DFT results

evGW0@PBEsol run on LiNGeO [R-3] finished: calculated E_g = 2.55 eV
GLLB-SC run on Ba2TiSnO6 [P4/mmm] finished: calculated E_g = 3.85 eV
AM05 run on TaB [Cmcm] finished: calculated E_g = 0.00 eV; vs experiment: band gap = 0 eV (a metal, no gap)
HSE12s run on Mg4SSe2Te [C222], -1.6% uniaxial strain along [001] finished: calculated E_g = 3.20 eV
HSE06 hybrid DFT run on Mg5Pd4Pt [P4/mmm], under +3.38% shear between [100] and [001] finished: calculated E_g = 0.00 eV
SOGGA11 run on delafossite AgAlO2 [R-3m], uniaxial strain ∥ [1-100]: -0.8% finished: calculated E_g = 1.49 eV; vs experiment: unstrained AgAlO2 (R-3m): optical gap = 3.6 eV (powder, diffuse reflectance)
r2SCAN+SOC run on MoCr3Al2C2 [P3m1], ε_biax = +1% in the (10-10) plane finished: calculated E_g = 0.00 eV
PBE0@PBE run on LaSO [Cmce], ε_biax = -1.2% in the (010) plane finished: calculated E_g = 3.38 eV; vs experiment: unstrained LaSO (Cmce): band gap = 2.56 eV (powder, diffuse reflectance)
HSE06 hybrid DFT run on AuZn2Pb [P4/mmm], lattice fixed to that of AuZn2Ga finished: calculated E_g = 0.00 eV
HSE06 hybrid DFT run on VCr2AlB4 [Pmmm] finished: calculated E_g = 0.00 eV
optB88-vdW run on Sn3Te4 [R-3m] finished: calculated E_g = 0.00 eV
HISS run on MnFe3C4 [Pmm2], lattice fixed to that of MnFe3B4 finished: calculated E_g = 0.00 eV
HSE06 hybrid DFT run on Cd4Hg2SeSTe4 [C222], ε_biax = +0.5% in the (001) plane finished: calculated E_g = 0.73 eV
DFT-LDA run on MgCuInTe3 [Cm] finished: calculated E_g = 0.52 eV
HSE06 hybrid DFT run on CsNaBi2Ti4O12 [Amm2], ε_biax = -1.5% in the (001) plane finished: calculated E_g = 4.14 eV
mBEEF run on C4H8N2O2Se [P-1] finished: calculated E_g = 2.72 eV
HSE06 hybrid DFT run on MgPb2SSe2 [Cmc2_1], lattice fixed to that of MgCd2SSe2 finished: calculated E_g = 0.33 eV
HSE06 hybrid DFT run on In3GaTa4O16 [C2], on the lattice of In3GaV4O16 finished: calculated E_g = 5.69 eV
DFT (PBEsol) run on Ti8CoZn3 [P4/mmm], under +1.5% shear between [110] and [001] finished: calculated E_g = 0.00 eV
HSE06 hybrid DFT run on LaIrPdSb2 [P4/nmm], lattice fixed to that of LaCoPdSb2 finished: calculated E_g = 0.00 eV
vdW-DF-cx run on Mn4AgC2As [P-6m2] finished: calculated E_g = 0.00 eV
optB88-vdW run on Zr6GaSi [P-6m2] finished: calculated E_g = 0.00 eV
DFT-LDA run on Nb2SSeTe2 [P3m1], P3m1 site ordering, fraction of unlike pairs = 27% finished: calculated E_g = 0.00 eV
HSE06 hybrid DFT run on Sc2FeGa4Sn2 [I4/mmm], +0.75% biaxial strain in the (001) plane finished: calculated E_g = 0.00 eV